{"compound": "trigonal selenium", "space_group": "P3_221, #154", "method": "revPBE+D3", "high-frequency dielectric constant ε_∞": 27.1, "observed": "electronic permittivity 11.6 (gray (trigonal), along c, high frequency)"}
{"compound": "chalcopyrite CdSiAs2", "space_group": "I-42d", "method": "HSE", "high-frequency dielectric constant ε_∞": 10.6, "observed": "electronic permittivity 11.6 (in the basal plane)"}
{"compound": "halite (sodium chloride)", "system": "structure relaxed with r2SCAN+D4", "method": "r²SCAN", "high-frequency dielectric constant ε_∞": 2.42, "observed": "electronic permittivity 2.25 (table mostly at 300 K)"}
{"compound": "zinc-blende gallium phosphide", "method": "r2SCAN+D3", "high-frequency dielectric constant ε_∞": 9.30, "observed": "electronic permittivity 9.2 (single crystal)"}
{"compound": "chalcopyrite CdSnP2", "space_group": "I-42d", "method": "r²SCAN", "high-frequency dielectric constant ε_∞": 10.7, "observed": "electronic permittivity 10 (chalcopyrite, 300 K, unpolarized, infrared)"}
{"compound": "α-germanium selenide", "space_group": "Pnma, #62", "method": "B3LYP", "remark": "it relaxed far from the starting structure", "high-frequency dielectric constant ε_∞": 7.08}
{"compound": "Ga2BaSi2O8", "space_group": "C2/c, #15", "method": "PBE0", "high-frequency dielectric constant ε_∞": 2.60}
{"compound": "silver molybdate", "space_group": "Fd-3m, #227", "method": "GGA-PBEsol", "high-frequency dielectric constant ε_∞": 5.66}
{"compound": "dolomite CaMg(CO3)2", "space_group": "R-3", "method": "r²SCAN", "high-frequency dielectric constant ε_∞": 2.66}
{"compound": "potassium dimolybdate", "space_group": "P-1, #2", "method": "PBE+U", "high-frequency dielectric constant ε_∞": 3.13}
{"compound": "beryllonite (sodium beryllium phosphate)", "method": "HSEsol", "high-frequency dielectric constant ε_∞": 2.41}
{"compound": "NbTbBa2O6", "space_group": "I4/m, #87", "method": "PBE0", "high-frequency dielectric constant ε_∞": 4.20}
{"compound": "orthorhombic lanthanum gallate", "method": "PBE+D3", "high-frequency dielectric constant ε_∞": 5.03}
{"compound": "wulfenite (PbMoO4)", "space_group": "I41/a", "method": "LDA", "high-frequency dielectric constant ε_∞": 5.77}
{"compound": "diamond (carbon)", "method": "HSE", "high-frequency dielectric constant ε_∞": 5.58, "observed": "electronic permittivity 5.7 (diamond)"}
{"compound": "magnesium niobate", "space_group": "Pbcn, #60", "method": "BLYP", "high-frequency dielectric constant ε_∞": 4.79}
{"compound": "ZnCr2O4", "space_group": "Fd-3m", "system": "on the r2SCAN+U structure", "method": "r2SCAN+U with independent particles and G0W0's gap", "high-frequency dielectric constant ε_∞": 4.49}
{"compound": "galena (lead sulfide)", "space_group": "Fm-3m, #225", "method": "PBE+D3", "high-frequency dielectric constant ε_∞": 17.1, "observed": "electronic permittivity 16.8 (single crystal, 298 K, infrared reflectivity oscillator fit)"}
{"compound": "SmAlO3", "space_group": "Pnma", "method": "B3LYP", "high-frequency dielectric constant ε_∞": 3.87}
{"compound": "rock-salt strontium sulfide", "method": "revPBE", "high-frequency dielectric constant ε_∞": 4.50, "observed": "electronic permittivity 4.36 (rock-salt)"}
{"compound": "Bi4Ge3O12", "space_group": "I-43d", "system": "on the r2SCAN structure", "method": "r2SCAN with independent particles and HSE06's gap", "high-frequency dielectric constant ε_∞": 4.05, "observed": "electronic permittivity 4.335 (cubic eulytite, single crystal, 300 K, IR reflectivity)"}
{"compound": "LiAlPO5H", "space_group": "P-1, #2", "method": "r²SCAN", "high-frequency dielectric constant ε_∞": 2.64}
{"compound": "rock-salt PbSe", "space_group": "Fm-3m", "method": "r2SCAN0", "high-frequency dielectric constant ε_∞": 14.5, "observed": "electronic permittivity 25.2 (298 K)"}
{"compound": "CoNb2O6", "space_group": "Pbcn", "system": "on the r2SCAN structure", "method": "HSE", "remark": "on the structure from r²SCAN", "high-frequency dielectric constant ε_∞": 5.02}